Simulation summary

| compound | space group | case | experiment | theory | remark | result |
|---|---|---|---|---|---|---|
| titanium tin oxide TiSnO4 | #119 | - | - | DFT-PBEsol | - | highest Γ-point phonon frequency of the simulation cell 785.2 cm^-1; alloy formation enthalpy from the I41/amd parent compounds TiO2 and SnO2 39.03 meV/atom |
| Hf3TiCN3 | #107 | - | - | DFT-PBEsol | - | density of states within about 0.2 eV of the Fermi energy 0.295 states/eV per atom; Voigt–Reuss–Hill shear modulus 187.1 GPa; isotropic Young's modulus in the Voigt–Reuss–Hill (VRH) scheme 456.2 GPa; elastic stiffness c11 604.4 GPa; elastic stiffness c12 111.5 GPa; elastic stiffness c13 110.7 GPa |
| Cs2Ag2ZnHgSe4 | #21 | - | - | DFT-r2SCAN | - | E_form -0.74 eV per atom |
| Lu7InO12 | Pm | on the lattice of Sc7InO12 | - | DFT-r2SCAN | without LO-TO splitting | highest-frequency Γ mode without LO–TO splitting 727 cm^-1 |
| Cd4Se3S | #215 | - | - | DFT-r2SCAN | - | atomic volume 28.0 Å3/atom |
| K3TaS2Se2 | Fmm2 | on the lattice of Rb3TaS2Se2 | - | r2SCAN+D3(BJ) | - | ε∞ (isotropic average) 3.424; zero-frequency electronic refractive index (directional average) 1.850 |
| rhombohedral BaBiO3 | R-3 | +1.12% shear strain between [1-100] and [0001] | - | DFT-HSE06 | doubtful: the cells may differ in a second way, such as a distortion that only some of them made, so their differences needn't come from the stated change | theoretical energy band gap 0.92 eV |
| copper chromium oxide Cu2CrO2 | #164 | - | - | DFT-r2SCAN | not the ground state | atomic volume 11.1 Å3/atom |
| HfMo5 | P4/mmm | - | - | DFT-HSE06 | - | elastic stiffness c33 397.2 GPa; elastic stiffness c44 99.84 GPa; Hill-averaged Poisson ratio 0.294; polycrystalline longitudinal sound velocity 5.931 km s⁻¹; polycrystalline transverse sound velocity 3.205 km s⁻¹; elastic Debye temperature θD 420.4 K |
| GeTaSi2C3Sn | Cm | - | - | DFT-HSE06 | - | atomic volume 15.2 Å3/atom |
| Ti-Ru-Rh-Al compound TiRu2RhAl2 | #65 | - | - | DFT-HSE06 | - | density of states within about 0.2 eV of the Fermi energy 0.238 states/eV per atom |
| silver magnesium zinc arsenide Ag2MgZnAs2 | #115 | - | - | PET-OMat-S (machine-learned potential) | - | E_form -0.13 eV per atom |
| vanadium cobalt germanide VCoGe | #194 | - | - | DFT-r2SCAN | - | atomic volume 12.2 Å3/atom |
| In3GaSbAs3 | #38 | +3.6% biaxial strain in the (100) plane | - | SG4 | - | elastic strain energy 22.78 meV/atom; mean in-plane normal stress in the tension-positive convention 3.463 GPa |
| gold | #225 | +1.5% uniaxial strain along [111] | unstrained Au (Fm-3m): band gap 0 eV (a metal, no gap) | DFT-HSE06 | - | theoretical energy band gap 0.00 eV |
| Y2CN2O2 | #164 | - | - | DFT-r2SCAN | - | theoretical energy band gap 4.37 eV |
| indium aluminum oxide In6Al2O | #225 | on the lattice of Sc6Al2O | - | TM | - | theoretical energy band gap 0.00 eV |
| ReB2-type ruthenium diboride | #194 | - | - | OFR2 | - | density of states within about 0.2 eV of the Fermi energy 0.351 states/eV per atom |
| MgCd2Zn2S5 | Imm2 | - | - | BLYP | - | me* 0.16 m_0 |
| In3Ga2PAs4 | #44 | - | - | r2SCAN+SOC | - | theoretical Eg (direct) 0.341 eV |
| TiFeNiAl | F-43m | +3% biaxial strain in the (001) plane | - | DFT-PBEsol | - | atomic volume 12.4 Å3/atom |
| V-Au compound VAu | #10 | - | - | SevenNet-l3i5 (machine-learned potential) | - | Voigt–Reuss–Hill shear modulus 32.06 GPa; isotropic Young's modulus in the Voigt–Reuss–Hill (VRH) scheme 90.37 GPa; Hill-averaged Poisson ratio 0.409; polycrystalline longitudinal sound velocity 4.003 km s⁻¹; polycrystalline transverse sound velocity 1.569 km s⁻¹; elastic Debye temperature θD 211.0 K |
| Sc6Bi2SbS3 | #12 | +1.6% uniaxial strain along [010], other dimensions held | - | MACE-MPA-0 (machine-learned potential) | without LO-TO splitting | highest-frequency Γ mode without LO–TO splitting 279 cm^-1 |
| Tl4SbBi3 | #215 | - | - | WC | - | theoretical energy band gap 0.00 eV |
| lead cadmium tin sulfide Pb2CdSn2S5 | #166 | +0.75% biaxial strain in the (0001) plane | - | DFT-r2SCAN | - | theoretical energy band gap 0.47 eV |
| strontium aluminum niobate | #87 | - | - | DFT-PBEsol | - | elastic stiffness c33 309.9 GPa; elastic stiffness c44 75.59 GPa; Hill-averaged Poisson ratio 0.282; polycrystalline longitudinal sound velocity 7.349 km s⁻¹; polycrystalline transverse sound velocity 4.051 km s⁻¹; elastic Debye temperature θD 592.0 K |
| NaIrTe2 | P63/mmc | -1.5% biaxial strain in the (0001) plane | - | MS1 | - | elastic strain energy 5.287 meV/atom; mean in-plane normal stress in the tension-positive convention -2.113 GPa |
| Ir-Cu-Ga compound IrCuGa4 | #123 | - | - | OFR2 | - | density of states within about 0.2 eV of the Fermi energy 0.453 states/eV per atom |
| Cs2SeF2BrCl3 | Fmm2 | - | - | DSH | - | theoretical energy band gap 4.53 eV |
| Ba2YAg5S6 | C2/m | +1% biaxial strain in the (010) plane, other dimensions held | - | DFT-PBEsol | - | min. optical phonon freq. at Γ (imag. as negative) 35.75 cm^-1; ε∞ (isotropic average) 7.651; zero-frequency electronic refractive index (directional average) 2.766 |
| CsRbTl2Hg2S4 | #3 | - | - | DFT (LDA) | doubtful: it includes the strain energy of another functional's geometry | alloy formation enthalpy from the P2/c parent compounds CsTlHgS2 and RbTlHgS2 1.554 meV/atom |
| chalcopyrite CuInSe2 | I-42d | - | shear modulus 21.81 GPa (polycrystal, 295 K, from pulse-echo speeds of sound), Young's modulus 68.8 GPa (chalcopyrite, ultrasound) | DFT-r2SCAN | - | Voigt–Reuss–Hill shear modulus 23.14 GPa; isotropic Young's modulus in the Voigt–Reuss–Hill (VRH) scheme 61.66 GPa; elastic stiffness c11 78.85 GPa; elastic stiffness c12 51.69 GPa; elastic stiffness c13 52.55 GPa; elastic stiffness c33 80.94 GPa |